DFT results

Si4CGe3 [Pm], B substituting for C (site 2 of 2), 1 in 4
functional: r2SCAN meta-GGA
remark: doubtful: it includes the strain energy of another functional's geometry
energy of substitution: -0.79 eV

orthorhombic Ru$_2$CoNi [Pmmm], (110) surface plane, d$_{slab}$ = 4.2 Å
functional: r2SCAN meta-GGA
remark: doubtful: it includes the strain energy of another functional's geometry
E$_{surf}$: 2.19 J m-2

tetragonal ThRu$_2$Ge$_2$ [I4/mmm], silicon dopant on a germanium site (Si$_{Ge}$), substituted fraction x = 1/10
functional: DFT (PBEsol)
energy of substitution: -0.66 eV

cubic PtZn$_2$ [Fm$\bar{3}$m], copper dopant on a platinum site (Cu$_{Pt}$), substituted fraction x = 1/8
functional: DFT (PBE)
cell length a: 5.964 angstrom
avg. dopant–NN distance (8 neighbors): 2.556 angstrom
ΔV$_{atom}$/V$_{atom}$: -0.749 %

orthorhombic Ba$_4$Mg$_2$In$_2$SiGe$_3$ [Fmm2]
functional: DFT (PBEsol)
average bond length from Si to its 3 closest atoms: 2.608 angstrom

tetragonal HfZrTi$_2$O$_8$ [I$\bar{4}$]
functional: mBJ
computed largest energy gap near the Fermi level: 4.118 eV
computed energy of the lowest unoccupied state relative to the highest occupied state: 4.118 eV

monoclinic KICl$_2$ [P2$_1$/c], neutral chlorine-on-iodine antisite defect (Cl$_{I}$) (3-fold site), 32-atom cell, μ$_i$ = μ$_i$(pure element)
functional: LAK
remark: doubtful: it includes the strain energy of another functional's geometry
ΔE$_f$: 0.63 eV

CdHgZnS3 [P3m1]
functional: PET-MAD-S 1.6 (machine-learned potential)
minimum optical phonon frequency ω$_{min}$ at the Γ point (imaginary modes negative): 27.21 1/cm

GaAlO$_3$, (100)-oriented film, thickness: approx. 12 Å, indexing: ordered cell
functional: revPBE
E$_{vac}$ − E$_{VBM}$: 6.69 eV

ZrSi2-type HfGe$_2$
functional: PET-OMAD-S (machine-learned potential)
volume: 17.4 A^3/atom
expt.: volume = 18.03 Å³/atom (diffraction)

SnPb3S4 [Cmmm], neutral S vacancy (next to 5 Pb and 1 Sn), 32-atom cell
functional: DFT (PBEsol)
mean outward displacement of first-shell atoms from the defect site: -0.097 angstrom
max. displacement of host atoms: 0.189 angstrom

orthorhombic MgCdSSe [Pmm2]
functional: DFT (PBEsol)
cell length a: 4.168 angstrom
unit-cell edge length b: 4.169 angstrom
cell length c: 17.54 angstrom